Simulation summary

1. monoclinic Ag2Al3Y2 (C2/m): r2SCAN+rVV10 V/N 20 Å^3/atom
2. cubic AgF3Mn (Pm-3m): DFT (LDA) V/N 13 Å^3/atom
3. CsBe4As3 (P4/mmm), -1.5% uniaxial strain along [001]: PBEsol+D3 V/N 18 Å^3/atom
4. La2CoO4 (Cmce): DFT (PBEsol) V/N 13 Å^3/atom [experiment: volume 13.50 Å³/atom (diffraction)]
5. triclinic C7H7BrN2S (P-1), at 1 GPa: HSE06+D3 V/N 11 Å^3/atom [experiment: C7H7BrN2S (P-1) at ambient pressure: volume 11.90 Å³/atom (100 K, diffraction)]
6. tetragonal CuMnP2Y (I-4m2): DFT (PBEsol) (remark: not the ground state) V/N 14 Å^3/atom
7. tetragonal CuPd2Sn (P4/mmm), at 6 GPa: DFT (PBEsol) V/N 15 Å^3/atom
8. scheelite-type BaWO4 (I41/a), -3.6% uniaxial strain along [001]: PET-OMAD-S (machine-learned potential) V/N 16 Å^3/atom
9. trigonal Ru2Se6Sr (P-31m): DFT (LDA) V/N 22 Å^3/atom
10. rhombohedral CoF6Sc (R-3): DFT (PBEsol) V/N 14 Å^3/atom
11. tetragonal GeLi8 (I4/mmm): mBEEF V/N 17 Å^3/atom
12. tetragonal Co2CuTi3 (P4/mmm): DFT (r2SCAN) V/N 13 Å^3/atom
13. Hg2SnSiP4 (Ama2): PET-MAD-S 1.6+D3(BJ) (machine-learned potential) V/N 23 Å^3/atom
14. Ti4Se5S3 (Pm): rVV10 V/N 22 Å^3/atom
15. rhombohedral Lu2SeSi (R-3m): hybrid DFT (HSE06) V/N 23 Å^3/atom
16. trigonal C2HfZr (P-3m1): MACE-MPA-0 (machine-learned potential) V/N 13 Å^3/atom